1. trigonal BAl3N2P2 (P3m1): MS0 ΔHf -0.39 eV/atom
2. monoclinic Ta2Sr2O7 (C2/m): GGA-PBEsol average electron effective mass 2.03 m_0
3. orthorhombic CrHf2N3 (Immm): DFT-LDA near-Fermi-level density of states (DOS, window half-width ≈ 0.2 eV) 0.332 states/eV per atom, electron spin polarization in an energy window around EF -26.69 %, highest spin moment of any atom 2.187 μB
4. monoclinic CdZn2MgS2Se2 (Pm): r2SCAN50+SOC calculated band gap Eg 5.08 eV
5. rhombohedral Zn3Cd2S2Te3 (R3m): HSE (remark: without LO-TO splitting) ω_max(Γ) 312 cm⁻¹
6. rhombohedral Cd2Mg2CsP3 (R-3m): DFT-LDA average electron effective mass 0.32 m_0
7. monoclinic Cu2PtRhTe8 (C2/m): DFT-LDA (remark: doubtful: it includes the strain energy of another functional's geometry) ΔHf -0.20 eV/atom
8. Ga2SiSe (I-42d), +1% biaxial strain in the (100) plane: TASK calculated smallest direct gap 2.095 eV
9. Sr2Nb2O7 (Cmc21): GGA-PBEsol lowest ω_opt(Γ) (< 0 if imaginary) 51.30 cm⁻¹
10. trigonal Y3AsTe2 (P-3m1): LDA (VWN) near-Fermi-level density of states (DOS, window half-width ≈ 0.2 eV) 0.486 states/eV per atom
11. monoclinic WLuO4 (P2/c), +1.6% isotropic strain within the (010) plane: DFT-LDA calculated band gap Eg 0.00 eV
12. D019 Co3W, +3% isotropic strain within the (10-10) plane: HSE (remark: doubtful: the cell isn't fully relaxed) magnetic moment per atom 1.31 μB/atom
13. tetragonal TaAgF6 (P42/mcm): evGW0@PBEsol calculated band gap Eg 7.33 eV
14. monoclinic Cd2AuAgCs2Se4 (C2/m): SevenNet-0 (machine-learned potential) ΔHf -0.71 eV/atom
15. trigonal Zr2SSeTe2 (P3m1), uniaxially strained by +1% along [11-20]: r2SCAN+D3(BJ) a-axis length 3.859 angstrom, cell length c 12.81 angstrom, crystal density 5.485 g/cm³, average distance from each atom to its closest neighbor 2.715 angstrom, minimum first-shell distance around Zr 2.563 angstrom, longest Zr–neighbour distance in the first coordination sphere 2.911 angstrom
16. LaPdGe (P63/mmc): r²SCAN crystal density 7.601 g/cm³, average distance from each atom to its closest neighbor 2.766 angstrom, a-axis length 4.340 angstrom, cell length c 8.517 angstrom, ⟨dNN⟩ (Pd site, 3-fold coordination) 2.506 angstrom
17. monoclinic TaLuS4 (P2/c): r²SCAN (remark: without LO-TO splitting) ω_max(Γ) 436 cm⁻¹
18. rhombohedral LiIn4I5 (R-3m): r²SCAN hole eff. mass (directional harmonic avg.) 0.314 m_0
19. cubic GaAgFr2F6 (Fm-3m), -1.5% isotropic strain within the (111) plane: r2SCAN+D3(BJ)-ATM calculated smallest direct gap 3.345 eV
20. C15 Cr2Zr: DFT-LDA ΔHf -0.03 eV/atom
21. pyrophanite (MnTiO3) (R-3): r²SCAN (remark: not the ground state) volume 10.8 Å³ per atom; vs expt.: volume 10.89 Å³/atom (diffraction)
22. cubic CrNb3C4 (Pm-3m): LAK magnetic moment per atom 0.30 μB/atom
23. tetragonal GaRhSr (P4/nmm), -0.75% isotropic strain within the (001) plane: GGA-PBEsol near-Fermi-level density of states (DOS, window half-width ≈ 0.2 eV) 0.328 states/eV per atom, strain energy 1.130 meV per atom, average of the two in-plane principal stresses (tension taken as positive) -0.930 GPa
24. rhombohedral TiSc2N2 (R-3m): PET-MAD-S 1.6 (machine-learned potential) lowest ω_opt(Γ) (< 0 if imaginary) 149.5 cm⁻¹
25. tetragonal Al3In2PAs4 (I-4m2), under an applied pressure of 4 GPa: r²SCAN lowest ω_opt(Γ) (< 0 if imaginary) 48.07 cm⁻¹, orientationally averaged electronic relative permittivity εr,∞ 8.963, zero-frequency electronic refractive index (directional average) 2.994
26. trigonal Pt9NiMn2 (P-3m1), +0.8% isotropic strain within the (0001) plane: r²SCAN volume 14.9 Å³ per atom
27. cubic Al4ZrSc (F-43m): PET-OMat-S (machine-learned potential) lowest ω_opt(Γ) (< 0 if imaginary) 161.0 cm⁻¹
28. tetragonal Mg2BaSb2 (I4/mmm): MS2 volume 30.4 Å³ per atom; vs expt.: Mg2BaSb2 (P-3m1): volume 31.92 Å³/atom (diffraction)
29. trigonal Be3Hg3Se4Te2 (P3m1): PET-MAD-S 1.6 (machine-learned potential) compression modulus 51 GPa
30. tetragonal Sr2HFCl2 (P-4m2): HSE12 (remark: without LO-TO splitting) ω_max(Γ) 909 cm⁻¹
31. monoclinic SnSi3O8 (P2/m): r²SCAN calculated band gap Eg 3.95 eV
32. NaMnSb (P4/nmm), -0.5% uniaxial strain along [100]: GGA-PBEsol volume 24.6 Å³ per atom